Computed values

compound & symmetry & measured & functional & shear modulus G [GPa] & E [GPa] \\
\hline
tetragonal Ta$_{2}$OsHg & P4/nmm, #129 & - & r2SCAN & 64 & 171 \\
hexagonal UTaC$_{2}$ & P6$_{3}$/mmc, #194 & - & r2SCAN & 168 & 407 \\
rhombohedral Ba$_{4}$CuZn$_{3}$Si$_{19}$ & R3c, #161 & - & r2SCAN & 46 & 116 \\
trigonal V$_{2}$C & P$\bar{3}$m1, #164 & - & r2SCAN & 98 & 258 \\
cubic MoO$_{3}$ & P2$_{1}$3, #198 & - & r2SCAN & 26 & 69 \\
rhombohedral MgFe$_{3}$Ge$_{2}$O$_{8}$ & R$\bar{3}$m, #166 & - & r2SCAN+U & 74 & 196 \\
K2NiS2 & Immm & - & r2SCAN & 21 & 54 \\
α′-Ag$_{3}$In & - & Ag3In (alloy, P63/mmc): Young's modulus 82.3 GPa (303 K, nanoindentation) & r2SCAN & 19 & 53 \\
orthorhombic CaInN & Pmma, #51 & - & r2SCAN & 32 & 79 \\
monoclinic CaSi$_{2}$S$_{5}$ & C2/m, #12 & - & r2SCAN & 8 & 20 \\
Ir2Sn4GeSi & P21 & - & r2SCAN & 48 & 123 \\
trigonal KTh$_{2}$Te$_{2}$Se & P$\bar{3}$m1, #164 & - & PBEsol & 20 & 52 \\
Th5Si4 & P6/mmm & - & r2SCAN & 60 & 148 \\
Au3InSn & Pmmn & - & r2SCAN & 10 & 30 \\
Co3GeAs2 & P-62m & - & r2SCAN & 64 & 169 \\
AgNiVO4 & P4122 & - & r2SCAN & 45 & 123 \\